Simulation summary

Q: What does DFT (r2SCAN) give for Cd substituting for Tl in TlIn (R-3m) (6.25% Cd)?
A: The a is 3.333 angstrom, the cell length c is 17.63 angstrom, the avg. dopant–NN distance (12 neighbors) is 3.371 angstrom and the relative change in mean atomic volume is 0.222 %.

Q: What does PBE+D3(BJ) give for a neutral Se vacancy (site 1 of 7) in TiPt3SSe7 (Pm) (24-atom cell)?
A: The mean outward displacement of first-shell atoms from the defect site is 0.012 angstrom and the maximum change in position of a host atom is 0.061 angstrom.

Q: What does DFT-PBEsol give for an antimony substitutional on tellurium (Sb_{Te}) (site 2 of 3) in ordered Mg0.2Cd0.8Te (I-4m2) (doped with 10% antimony)?
A: The a is 4.529 angstrom, the cell length c is 33.08 angstrom, the avg. dopant–NN distance (4 neighbors) is 2.769 angstrom and the relative change in mean atomic volume is -0.372 %.

Q: What does MACE-MPA-0 (machine-learned potential) give for matlockite-type BiOI (remark: doubtful: it includes the strain energy of another functional's geometry)?
A: The formation enthalpy is -1.15 eV atom⁻¹.

Q: What does DFT (LDA) give for rock-salt ScP(001) surface (Fm-3m) (film thickness 8.0 Å)?
A: The calculated band gap is 0.00 eV.
In the lab, bulk ScP (Fm-3m) shows a band gap of 1.1 eV.

Q: What does DFT (LDA) give for LiZn(001) surface (Fd-3m) (film thickness 8.9 Å)?
A: The vacuum work function is 3.46 eV.

Q: What does HSE06@PBE give for TlSe-type TlInS2(100) surface (I4/mcm) (film thickness 7.7 Å)?
A: The calculated band gap is 1.99 eV.
Experimentally, bulk TlInS2 (layered, C2/c) has a band gap of 2.28 eV (fundamental absorption edge).

Q: What does WC give for Cs4PF(100) surface (Pmn21) (film thickness 8.5 Å)?
A: The surface energy per unit area is 0.28 J m⁻².

Q: What does revPBE give for the (11-20) surface of CoNiSi4 (R-3m) (7.6 Å film) (remark: doubtful: it includes the strain energy of another functional's geometry)?
A: The surface energy per unit area is 1.40 J m⁻².

Task: estimate the MACE-MPA-0 (machine-learned potential) result for the neutral titanium self-interstitial (Ti_{i}) in LT-TiPtGe (48-atom cell, μi = μi(pure element)).
Answer: formation energy 0.44 eV

Task: estimate the PBE+D3(BJ) result for an atomically thin sheet of NbSe2 (P63/mmc) (1 ML).
Answer: average DOS within approximately ±0.2 eV of the Fermi level 0.691 states/eV per atom

Q: What does DFT (LDA) give for GaB3N3As (Cm)?
A: The volume is 11.7 Å^3/atom.

Task: estimate the DFT-PBEsol result for a (001) film of MgHg2 (about 14 Å thick (on the ordered crystal's own axes), with Ag for the outermost Hg).
Answer: average nearest-neighbour interatomic distance 2.845 angstrom, thickness excluding van der Waals radii 11.23 angstrom and nearest-neighbor distance between a substituted site and the rest of the film 2.755 angstrom

Task: estimate the DFT-PBE result for a boron substitutional on carbon (B_{C}) (site 4 of 5) in ordered Sn0.2Si0.8C (P3m1) (1 of 15 replaced).
Answer: a 3.201 angstrom, cell length c 13.24 angstrom, avg. dopant–NN distance (4 neighbors) 1.974 angstrom and relative change in mean atomic volume 1.225 %

Task: estimate the DFT (LDA) result for Co4Ni3Cu5 (Pmm2).
Answer: calculated band gap 0.00 eV

Q: What does DFT (LDA) give for ClF3 (Cmc21)?
A: The calculated band gap is 2.58 eV.

Q: What does DFT (LDA) give for TiTaSi2 (P-6m2)?
A: The formation enthalpy is -0.44 eV atom⁻¹.

Q: What does revPBE give for ordered NbAs0.5P0.5(100) surface (Imm2) (film thickness 6.8 Å)?
A: The vacuum work function is 4.46 eV.

Task: estimate the DFT (r2SCAN) result for a neutral Si vacancy (site 4 of 4) in Si (C2/m) (48-atom cell, from the pure elements) (remark: doubtful: it includes the strain energy of another functional's geometry).
Answer: formation energy 3.35 eV

Q: What does DFT-PBEsol give for the (10-10) surface of Zr2VN3 (P-3m1) (10.9 Å film) (remark: doubtful)?
A: The surface energy per unit area is 2.49 J m⁻².

Q: What does DFT (LDA) give for CsCl-type RuSi(110) surface (Pm-3m) (film thickness 12.5 Å)?
A: The vacuum work function is 5.36 eV.

Q: What does hybrid DFT (HSE06) give for ordered In0.75Ga0.25N(11-20) surface (R3m) (film thickness 8.6 Å)?
A: The calculated min. direct gap is 1.368 eV.

Task: estimate the DFT (LDA) result for CaBeZnGe2(100) surface (P4/nmm) (film thickness 4.0 Å).
Answer: vacuum work function 4.13 eV

Q: What does DFT-PBEsol give for a neutral Ti vacancy in HfTiBN (R3m) (28-atom cell)?
A: The average DOS within approximately ±0.4 eV of the Fermi level is 0.302 states/eV per atom.